Calculated properties

MgSc (Pm-3m), on the lattice of MgEr | GGA-PBEsol | D(E) averaged from about 0.2 eV below to about 0.2 eV above EF: 1.357 states/eV per atom | average Fermi velocity: 3.051 10⁵ m/s
CrFeSeTe (#156) | GGA-PBEsol | unit-cell edge length a: 3.853 Å | unit-cell parameter c: 5.324 Å | ρ_calc: 7.629 g/cm3 | ⟨dNN⟩: 2.508 Å
ordered Ta₀.₈Nb₀.₂C (#166) | GGA-PBEsol | volume per atom: 11 Å³ per atom
PtInSn (#216), +3.6% uniaxial deformation along [001] | GGA-PBEsol | ρ_calc: 10.73 g/cm3 | ⟨dNN⟩: 2.784 Å | minimum first-shell coordination distance d_min of In: 2.784 Å | longest In–neighbour distance in the first coordination sphere: 2.784 Å | strain averaged over the two transverse directions: -1.247 %
CuInTe₂ (copper indium ditelluride) (#156) | GGA-PBE | volume per atom: 31 Å³ per atom [lab value: CuInTe2 (I-42d): volume 29.33 Å³/atom (diffraction)]
In3Al3As2Sb4 (Cm) | SevenNet-0 (machine-learned potential) | G_VRH: 15.50 GPa | E_Hill: 41.72 GPa
Li3VO4 (Pmn21) | BLYP | ΔHf: -2.6 eV atom⁻¹
zinc-blende SiGe (F-43m) | GFN1-xTB (tight binding) | volume per atom: 23 Å³ per atom